DFT results

When ordered BaZr0.5Ti0.5O3 (space group P4mm) is calculated with RPBE, the computed bandgap is 2.3 eV. When BaZr0.5Ti0.5O3 (alloy, Pm-3m) is measured, the band gap is 3.3 eV (diffuse reflectance).

When Tl2ZnZrS4 (space group C2/m) (+2% biaxial strain in the (001) plane) is calculated with HSE06@PBE, the computed bandgap is 1.6 eV.